Simulation summary

| Compound | Space group | Case | Functional | Remark | Result | measured |
|---|---|---|---|---|---|---|
| tetragonal Al₃NiRhRu | P4mm, tetragonal | - | DFT (LDA) | - | electronic density of states near the Fermi level (within about 0.4 eV) 0.314 states/eV per atom | - |
| L12 Pd3Sn | Pm-3m | Ca substituting for Sn, 1 in 8 | hybrid DFT (HSE06) | - | calculated energy gap between occupied and unoccupied states 0.000 eV | - |
| monoclinic ordered In₀.₁Ga₀.₁Al₀.₈As₀.₈Sb₀.₂ | Pm, monoclinic | - | DFT (r2SCAN) | - | mean atomic volume 25 Å³ per atom | - |
| Pd3Au7 | C2/m | Pt substituting for Au (site 3 of 4), 14.3% Pt | DFT (LDA) | - | electronic density of states near the Fermi level (within about 0.4 eV) 0.631 states/eV per atom | - |
| trigonal Al₃Pt₂ | P-3m1, trigonal | neutral Pt-on-Al antisite defect (Pt_Al) (11-fold site), Pt-rich case, periodic cell with 45 atoms | DFT (LDA) | doubtful: it includes the strain energy of another functional's geometry | ΔEf -0.1 eV | - |
| monoclinic InSc₂YN₄ | P2/m, monoclinic | neutral In-on-Y antisite defect (In_Y), 32-atom supercell, referenced to the pure elements | vdW-DF3-opt2 | doubtful: it includes the strain energy of another functional's geometry | ΔEf 4.2 eV | - |
| tetragonal InRh₅Sc₄ | P4/mmm, tetragonal | neutral Rh vacancy (V_Rh) (next to 6 Rh and 8 Sc), 40-atom supercell, referenced to the pure elements | DFT (r2SCAN) | - | ΔEf 2.7 eV | - |
| monoclinic CsCl₂ | C2/m, monoclinic | (010) surface, 11.8 Å slab | DFT (PBEsol) | - | mean nearest-neighbour (NN) spacing 2.686 Å; film thickness measured between the outermost atomic centers 9.187 Å; shortest nearest-neighbor distance 2.135 Å | - |
| A15 PtV₃ | - | substitutional Cd on the Pt site (Cd_Pt), 1 of 8 replaced | DFT (r2SCAN) | - | length of lattice vector a 4.798 Å; average of the 12 shortest interatomic distances from the doping site 2.732 Å; atomic volume change ΔΩ/Ω0 0.929 % | - |
| hexagonal Fe₃As | P6₃/mmc, hexagonal | (0001) surface, 4.2 Å slab | hybrid DFT (HSE06) | doubtful: it includes the strain energy of another functional's geometry | specific surface energy 1.2 J/m² | - |
| tetragonal Al₈Si | I4/mmm, tetragonal | - | PET-OMat-S (machine-learned potential) | - | B0 77 GPa | - |
| tetragonal strontium orthostannate | P4₂/ncm, tetragonal | substitutional vanadium on the Sn site, 1 of 4 replaced | TM | - | calculated max. energy gap near EF 1.555 eV; calculated energy gap between occupied and unoccupied states 0.651 eV | undoped Sr2SnO4 (Cmce): optical gap = 4.6 eV (roughly, at an unstated temperature, by optical absorption) |
| tetragonal NiCoScGe₂ | I-4m2, tetragonal | (100) surface, 3.8 Å slab | DFT (r2SCAN) | - | electronic density of states near the Fermi level (within about 0.2 eV) 0.525 states/eV per atom; spin polarization near the Fermi level 24.08 % | - |
| CoTeI | - | neutral Co vacancy (V_Co) in a sheet, 36-atom simulation cell | DFT (r2SCAN) | - | calculated max. energy gap near EF 0.239 eV; calculated energy gap between occupied and unoccupied states 0.239 eV | - |
| TaPt₃TeSe₇ | - | neutral Te-on-Pt antisite defect (Te_Pt) (next to 4 Se and 2 Te) in a sheet, 36-atom simulation cell | hybrid DFT (HSE06) | doubtful | E_vac − EF 4.7 eV | - |
| trigonal MnBaP₂Se₈ | P-3, trigonal | - | hybrid DFT (HSE06) | doubtful | calculated max. energy gap near EF 0.489 eV | - |
| TlBr | P63/mmc | (11-20) surface, 11.2 Å film | hybrid DFT (HSE06) | - | calculated band gap Eg 3.0 eV | bulk TlBr (cubic, Pm-3m): band gap = 2.64 eV (4.2 K) |
| HgSnAs2 | I-42d | Sb substituting for Sn, 1 in 8 | DFT (r2SCAN) | - | length of lattice vector a 6.173 Å; cell parameter along the c axis 12.08 Å; average of the 4 shortest interatomic distances from the doping site 2.683 Å; atomic volume change ΔΩ/Ω0 0.797 % | - |
| rhombohedral In₂Ti₂N | R-3m, rhombohedral | neutral In-on-Ti antisite defect (In_Ti), 35-atom simulation cell | BEEF-vdW | - | electronic density of states near the Fermi level (within about 0.4 eV) 0.476 states/eV per atom | - |
| monoclinic calcium tungsten oxide | P2/c, monoclinic | (010) surface, 17.3 Å slab | DFT (PBEsol) | - | ionization potential (IP) 7.2 eV | - |
| hexagonal SnYMg₁₄ | P-6m2, hexagonal | neutral Sn-on-Mg antisite defect (Sn_Mg) (next to 12 Mg), 32-atom simulation cell | hybrid DFT (HSE06) | - | electronic density of states near the Fermi level (within about 0.4 eV) 0.428 states/eV per atom | - |
| tetragonal AlGa₄CuTe₈ | P-42m, tetragonal | substitutional Si on the Ga site (Si_Ga), 1 of 8 replaced | DFT (r2SCAN) | - | length of lattice vector a 5.990 Å; cell parameter along the c axis 11.93 Å; average of the 4 shortest interatomic distances from the doping site 2.602 Å; atomic volume change ΔΩ/Ω0 0.218 % | - |
| trigonal ordered InP₀.₅Sb₀.₅ | P3m1, trigonal | substitutional S on the P site (S_P), 1 of 9 replaced | HSE12 | - | electronic density of states near the Fermi level (within about 0.4 eV) 0.099 states/eV per atom | - |
| orthorhombic WMnAl₂O₈ | Cmmm, orthorhombic | - | PBEsol+DMFT | - | largest long-lived d-shell local moment in the paramagnetic state 2.949 Bohr magnetons; largest instantaneous d-shell moment m_inst 3.151 Bohr magnetons | - |
| monoclinic ordered AlTa₀.₅Nb₀.₅O₄ | Cm, monoclinic | neutral He interstitial (Heᵢ), 36-atom simulation cell | DFT (LDA) | - | calculated max. energy gap near EF 3.706 eV; calculated energy gap between occupied and unoccupied states 3.706 eV | - |
| orthorhombic Ni₅PdFe₆ | Cmmm, orthorhombic | (010) surface, 5.3 Å slab | DFT (r2SCAN) | - | magnetic moment per atom 1.9 Bohr magnetons per atom | - |
| tetragonal NiRuCaSi₂ | I-4m2, tetragonal | (100) surface, 4.0 Å slab | hybrid DFT (HSE06) | - | calculated band gap Eg 0.0 eV | - |
| monoclinic scandium sesquisulfide | C2/c, monoclinic | neutral Sc vacancy (V_Sc) (site 2 of 2), 30-atom simulation cell | DFT (PBEsol) | doubtful: the moment doesn't fit the electron count, so bands are partly filled on this k-mesh | calculated max. energy gap near EF 0.846 eV; calculated energy gap between occupied and unoccupied states 0.000 eV | undoped Sc2S3 (Fddd): band gap = 2.53 eV (powder, diffuse reflection spectroscopy) |
| cubic Pd₃Np | - | neutral interstitial Pd (Pdᵢ), Pd-rich case, periodic cell with 32 atoms | MACE-MPA-0 (machine-learned potential) | - | ΔEf 1.3 eV | - |
| AuZn5 | P-62m | (10-10) surface, 16.5 Å film | r²SCAN+SOC | - | electronic density of states near the Fermi level (within about 0.2 eV) 0.188 states/eV per atom | - |
| monoclinic CaPSe₃ | P2₁/c, monoclinic | (110) surface, 9.0 Å slab | vdW-DF2 | doubtful: it includes the strain energy of another functional's geometry | specific surface energy 0.5 J/m² | - |
| orthorhombic ordered GaP₀.₆As₀.₄ | Imm2, orthorhombic | - | MACE-MPA-0 (machine-learned potential) | - | enthalpy of formation -0.4 eV atom⁻¹ | - |